Computed values

1. FeNbO4 (space group Pmma): r2SCAN+U volume per atom 13 Å³ per atom [observed: FeNbO4 (P2/c): volume = 10.82 Å³/atom (diffraction)]
2. tetragonal KPt₈Si₈ (space group No. 89): DFT (r2SCAN) volume per atom 19 Å³ per atom
3. orthorhombic Pr₂SeS₂ (space group No. 62): HSE06+D3 volume per atom 24 Å³ per atom
4. hexagonal NaYO₂ (space group No. 194): hybrid DFT (HSE06) volume per atom 14 Å³ per atom [observed: NaYO2 (C2/c): volume = 13.62 Å³/atom (diffraction)]
5. monoclinic CuMg₄O₅ (space group No. 5): r2SCAN+U volume per atom 9 Å³ per atom
6. hexagonal NaCu₅S₃ (space group No. 182): r2SCAN+rVV10 volume per atom 16 Å³ per atom
7. trigonal Tl₄P₂O₇ (space group No. 164): DFT (r2SCAN) volume per atom 17 Å³ per atom
8. trigonal GeI₂ (space group No. 164): r2SCAN+D4 volume per atom 36 Å³ per atom [observed: GeI2 (P-6m2): volume = 32.94 Å³/atom (diffraction)]